Calculated properties

Compound & Symmetry & Case & Method & Theoretical band gap [eV] & measured \\
\hline
Sc2S3 & Immm, #71 & - & hybrid DFT (HSE06) & 2.0 & Sc2S3 (Fddd): band gap = 2.78 eV \\
PtAg4Sn & C2/m & - & GAM & 0.0 & - \\
Si2CGe & I-42d, #122 & ε_biax = -1.5% in the (001) plane & GLLB-SC & 1.2 & - \\
TiTaNi2Al4 & Pmm2, #25 & uniaxial strain ∥ [001]: -1% & HSE03+SOC & 0.0 & - \\
W2Ta & Cmmm, #65 & - & WC & 0.0 & - \\
MgZn3O4 & I-42m, #121 & - & MS2 & 1.4 & Mg0.25Zn0.75O (alloy, wurtzite, P63mc): band gap = 3.8 eV (film, 300 K, optical absorption) \\
SrMg2H6 & P4/mmm & - & hybrid DFT (HSE06) & 3.8 & - \\
SrZnP & C2/m & - & DD-PBE0 & 1.0 & - \\
BaCd2PtSi & I4mm, #107 & - & hybrid DFT (HSE06) & 0.0 & - \\
ScZn2SbO6 & R3, #146 & - & hybrid DFT (HSE06) & 4.5 & - \\
RbCsIn2Se4 & P-6m2 & - & DD-PBE0 & 2.1 & - \\
rhombohedral KNbO3 & R3m, #160 & [11-20], [1-100] shear strain component = +1.5% & WC & 2.2 & - \\
Al2S3 & P3m1, #156 & - & HSE06+D3(BJ) & 2.8 & Al2S3 (wurtzite): band gap = 4.1 eV (298 K) \\
V6NbMo & Amm2, #38 & - & hybrid DFT (HSE06) & 0.0 & - \\
K2CdSiS3Te & Cm, #8 & - & DFT (LDA) & 0.9 & - \\
AgLiCdO2 & C2/m & - & r2SCAN+D4 & 0.3 & - \\
ZrSnPtS6 & P3m1 & +0.75% shear strain between [1-100] and [0001] & DD-r2SCANH & 1.4 & - \\
CaSn2Ge2 & C2/m & - & DFT (r2SCAN) & 0.0 & - \\
MgCd2S2Se & I-4m2, #119 & keeping the MgZn2S2Se lattice & hybrid DFT (HSE06) & 2.9 & - \\
Cd2Mg2SeTe3 & R3m, #160 & - & hybrid DFT (HSE06) & 1.9 & - \\
SrSiSn3 & Fmm2, #42 & - & hybrid DFT (HSE06) & 0.0 & - \\
NaCaAt3 & P6_3/mmc, #194 & pressurized to 3 GPa & optB88-vdW & 1.5 & - \\
PdF4 & I4_1md, #109 & - & hybrid DFT (HSE06) & 2.9 & - \\
BaPdO3 & P63/mmc & - & TASK & 1.9 & - \\
Pb2Cd2S3Te & Pm, #6 & uniaxial strain ∥ [010]: +3% & hybrid DFT (HSE06) & 1.8 & - \\
BaSeBr & Immm, #71 & - & DFT (LDA) & 1.3 & - \\
ClF & P2_1/c, #14 & - & DD-r2SCANH & 6.9 & - \\
SrPdSn2Si & I4mm, #107 & - & optB86b-vdW & 0.0 & - \\
Cu2ZnSnSe4 & Pmn2_1, #31 & - & mTASK & 0.3 & Cu2ZnSnSe4 (I-4): band gap = 1.05 eV (single crystal, electrolyte electroreflectance) \\
TeO3 & R-3c, #167 & ε_biax = -1% in the (0001) plane & SOGGA11-X & 5.2 & unstrained TeO3 (R-3c): band gap = 3.1 eV (reanalysis of a published diffuse reflectance spectrum) \\
La2Sc3P4As & Imm2, #44 & ε_biax = +0.8% in the (010) plane & DFT (r2SCAN) & 0.0 & - \\
V6RhNi & Pm-3, #200 & - & r2SCAN+SOC & 0.0 & - \\